Calculated properties

Our DFT code (PBEsol) run on Si: the Si(001) surface with 1 Cl and 2 H added, structure 8a4195 finished: energy relative to the starting structure = -5.91 eV
r2SCAN run on FeB-type MnB (Pnma) finished: magnetization M = 1.0 μ_B/atom; vs experiment: saturation moment per atom = 0.96 μB
PBE run on Ba2CaScSi2 (P-4m2) finished: ρ = 3.67 g/cm3, cohesive energy per atom = 3.55 eV/atom, Fermi-level density of states = 0.88 per eV per atom
ΔSCF r2SCAN run on 3C-SiC NV⁻ colour centre with Sn+Sn+Sn in side positions and strain components of (−1, −1, +2)% finished: E_ZPL = 1.267 eV
r2SCAN run on Pt3CuB (P3m1) finished: ρ = 16.69 g/cm3, E_compound − E_competing phases = 104 meV per atom, cohesive energy per atom = 5.55 eV/atom, Fermi-level density of states = 0.51 per eV per atom
RPBE run on ThCr2Si2-type TbIr2Si2, (001)-oriented surface finished: energy of nitrogen adsorption with the revised Perdew–Burke–Ernzerhof (RPBE) functional = -1.13 eV
HSE06 momentum matrix elements and transition energies run on Sr-doped GaN finished: coefficient of radiative electron capture = 0.186 10⁻¹³ cm³/s
PBEsol run on Hf2Ni3Ge4 (Cmce, orthorhombic), compare: mixture finished: V_0 (PBEsol) = 14.26 Å³/atom, E_form at the PBEsol level = -0.596 eV/atom
HSE06 run on TlSe-type In0.5Ga0.5Se finished: calculated band gap = 0.1 eV
VASP (PBE, half hole) run on HS–Si–Si(O)–CH3 dimer structure (applied strain: −0.5%) finished: Si 2p CLS (right atom) = 0.59 eV
r2SCAN run on LiRaAl4O6N (P6_3mc, hexagonal) finished: ρ = 4.73 g/cm3, E_compound − E_competing phases = 47 meV per atom, cohesive energy per atom = 5.91 eV/atom
r2SCAN+rVV10 run on LaRh (Cmcm, orthorhombic) finished: ρ = 8.66 g/cm3, cohesive energy per atom = 5.77 eV/atom, Fermi-level density of states = 0.36 per eV per atom
r2SCAN run on LaNbO4 (I41/amd) finished: ρ = 4.96 g/cm3, E_compound − E_competing phases = 77 meV per atom, cohesive energy per atom = 6.97 eV/atom; vs experiment: LaNbO4 (monoclinic, C2/c): density = 5.906 g/cm³ (powder, X-ray density, XRD unit cell)
r2SCAN run on Mg2HfNb6O11 (P-3m1, trigonal), (10-10)-oriented surface finished: E_surf = 1.7 J m-2
Our DFT code (PBEsol) run on SiC: 4H-SiC with 2 C and 1 O added, and 1 Si removed, in charge state −1, structure cd7d46 finished: energy relative to the starting structure = -12.94 eV
Our DFT code (PBEsol) run on HfO2: monoclinic HfO2 with 1 Si and 2 H added, and 1 Hf and 1 O removed, in charge state −2, structure 1fc4bf finished: energy relative to the starting structure = -1.25 eV
r2SCAN run on Ba2CuSi (Cmcm, orthorhombic), (310)-oriented surface finished: E_surf = 0.4 J m-2
r2SCAN run on Pd7InPo2 (I4/mmm) finished: ρ = 11.64 g/cm3, E_compound − E_competing phases = 3 meV per atom, cohesive energy per atom = 3.87 eV/atom, Fermi-level density of states = 0.46 per eV per atom
r2SCAN run on LiAlO2 (P6_3mc, hexagonal) finished: ΔE_f = -2.9 eV/atom; vs experiment: LiAlO2 (P41212): formation enthalpy = -3.08 eV/atom (298 K, Kubaschewski's thermochemical tables)
r2SCAN run on Mg2BiI (I-42d, tetragonal) finished: magnetization M = 0.0 μ_B/atom
r2SCAN+rVV10 run on NiHfF8 (C2/m) finished: magnetization M = 0.0 μ_B/atom
RPBE run on Au3Ni/Re/Os(0001) under −2% strain at 190 °C finished: d-band center relative to the Fermi level = -3.92 eV, energy of the most favorable exchange with the second layer = 0.74 eV, ΔE_ads(CO) = -0.884 eV
Our DFT code (r2SCAN) run on niobium-doped WS2 with a dopant concentration of 10^20.7 cm⁻³, grown at 1100 °C and anion share 0.55 finished: log10 of the hole concentration in cm⁻³ = 20.70, acceptor depth = 0.110 eV, base-10 logarithm of the equilibrium solubility in cm⁻³ = 20.73, dopant chemical potential relative to saturation = -0.0198 eV
r2SCAN run on Ba2Pd2H (Amm2, orthorhombic) finished: ρ = 6.65 g/cm3, E_compound − E_competing phases = 111 meV per atom, cohesive energy per atom = 3.43 eV/atom, Fermi-level density of states = 0.22 per eV per atom
a learned potential, on a structure that the potential relaxed and DFT didn't run on PbVO3Cl (P2_1/c, monoclinic) finished: volume of the MLFF-optimized structure without DFT optimization = 16.30 Å³/atom, ΔE_f with both energy and relaxation from an ML potential instead of DFT = -1.862 eV/atom, MLP-predicted formation energy with respect to competing phases for a structure relaxed by the MLP only, without DFT = 81 meV per atom
r2SCAN run on V6C2N (P-31m), (11-22) surface finished: work function Φ = 3.8 eV
r2SCAN run on SrPdO2 (P4/mmm, tetragonal) finished: calculated band gap = 0.0 eV
PBE run on Sc3Ir (Pm-3m, cubic) finished: volume = 20 Å³/atom
VASP (PBE) run on cation-initiated InAs on Al3GaSb4 under −1% strain (remark: positive if it keeps its carrier in the second material) finished: VB offset = 0.291 eV, CBM offset = -0.945 eV
Our DFT code (LDA) run on +0%-strained GaN heterostructure with four AlN and then two GaN monolayers, a top layer of TiN and indium in plane 2 of the channel (remark: planes in order from the GaN) finished: n_s = 0.000 10¹²/cm², mean height of the potential barrier = 1.95 eV, minimum rumpling of a nitride plane = 0.56 Å
r2SCAN+rVV10 run on CoAsS (Pmn2_1, orthorhombic), (110)-oriented surface, spin-paired calculation finished: E_surf = 1.2 J m-2
r2SCAN run on Na2MgZnH6 (P2_1/c, monoclinic) finished: calculated min. direct gap = 1.55 eV